Simulation summary

ordered GeTe0.5S1.5 (space group #5), uniaxial strain ∥ [010]: -0.5% by revTPSS => computed smallest direct gap 1.580 eV
Bi2WO6 (space group Aea2), -3% biaxial strain in the (001) plane by r²SCANh => computed smallest direct gap 3.224 eV
MgSbS2I (space group #12), same cell size and shape as MgSbSe2I by HSE06 => computed smallest direct gap 1.821 eV
HfClI3 (space group #186) by HSE06+D3 => computed smallest direct gap 4.134 eV
Sn2HfS6, two-dimensional structure by rSCAN => computed smallest direct gap 1.851 eV
MgBe2Zn2S5 (space group R3m), -1% biaxial strain in the (10-10) plane by GAM => computed smallest direct gap 3.319 eV
ordered InSe0.5S0.5 (space group #187), (0001)-plane biaxial strain: +2% by GW (G₀W₀@PBE) => computed smallest direct gap 0.759 eV
Al4InGaP4As2 (space group Cm), +4.5% uniaxial strain along [001], other dimensions held by HSE06 => computed smallest direct gap 2.155 eV
HgBr2 (space group Cmc21), at 1.5 GPa by optB88-vdW (remark: doubtful) => computed smallest direct gap 1.764 eV [experimental value: HgBr2 (Cmc21) at ambient pressure: band gap 3.3 eV]
orpiment (arsenic trisulfide) by HSE06+D3(BJ) => computed smallest direct gap 3.008 eV [experimental value: As2S3 (phase not stated): smallest direct gap 2.8 eV (single crystal, absorption)]
ScZn3AlO6 (space group #160) by HSE06 => computed smallest direct gap 3.868 eV
GaAl5As6 (space group Pmm2), +2.4% biaxial strain in the (001) plane by HSE06@PBE => computed smallest direct gap 1.795 eV
C6H11NO5 (space group #1), uniaxial strain ∥ [010]: +0.5% by DD-r²SCANH => computed smallest direct gap 9.345 eV
La2Mo4O15 (space group #14), (001)-plane biaxial strain: +1% by r²SCAN0+SOC => computed smallest direct gap 5.766 eV
C6H6S6 (space group #14), at a pressure of 6 GPa by HSE06+D3 => computed smallest direct gap 3.275 eV
Cs3SO4H (space group #215), uniaxial strain ∥ [111]: -1% by r2SCAN => computed smallest direct gap 3.452 eV
antimony telluride (space group #109), same cell size and shape as In2Te3 by PBEsol (remark: doubtful: the gap is so narrow that the bands may be crossed or inverted) => computed smallest direct gap 0.334 eV
ytterbium oxyselenide (space group #164), at a pressure of 3 GPa by HSE06 (remark: 4f levels left out) => computed smallest direct gap 3.185 eV, hole mass (harmonic mean over directions) 0.546 m_e, shear modulus (Hill average) 79.59 GPa, Young's modulus (Hill average) 201.3 GPa, elastic constant C11 237.8 GPa, elastic constant C12 103.0 GPa
Cu2InAlS2Se2 (space group P1), at 1.5 GPa by HSE06 => computed smallest direct gap 1.853 eV, hole mass (harmonic mean over directions) 0.487 m_e
GaSc2N3 (space group #38) by r2SCAN => computed smallest direct gap 1.503 eV
Cd7STe6 (space group #160), (0001)-plane biaxial strain: +1% by vdW-DF => computed smallest direct gap 0.496 eV
zinc indium selenide (space group #111) by PBEsol+D3(BJ) => computed smallest direct gap 0.975 eV [experimental value: ZnIn2Se4 (alloy, I-42m): smallest direct gap 1.82 eV]
cadmium oxide (space group #225), (001)-plane biaxial strain: -1% by HSE06 (remark: doubtful) => computed smallest direct gap 2.190 eV [experimental value: CdO (Fm-3m): smallest direct gap 2.26 eV (polycrystal, optical, degenerate n-type, annealed at 900 C, Burstein-shifted, photocurrent spectroscopy)]
In3Al3As4P2 (space group #8), at a pressure of 1.5 GPa by evGW@r²SCAN => computed smallest direct gap 1.959 eV
Bi2AlS4I (space group #12), (001)-plane biaxial strain: +1% by SCAN => computed smallest direct gap 1.674 eV
ordered ScAl0.5In0.5Se3 (space group #8) by HSE06+D3(BJ) => computed smallest direct gap 1.934 eV
Bi3AsTe6 (space group #160) by HSE06 => computed smallest direct gap 0.597 eV
ordered Ba0.5Sr0.5In2O4 (space group #6), at a pressure of 8 GPa by HSE06 => computed smallest direct gap 4.055 eV
ordered CsLaTe0.5Se1.5 (space group #156), +3% biaxial strain in (11-20), no Poisson relaxation by PBE0 => computed smallest direct gap 3.527 eV
COS (space group R3m), at 4.5 GPa by HSE06+D3 => computed smallest direct gap 5.667 eV, hole mass (harmonic mean over directions) 2.438 m_e
C2H18CdN2O12S2 (space group P-1), at 0.5 GPa by r²SCAN+D3(BJ) => computed smallest direct gap 5.720 eV
K4CdCl6 (space group R-3c), +3% biaxial strain in the (0001) plane, other dimensions held by revM06 => computed smallest direct gap 6.948 eV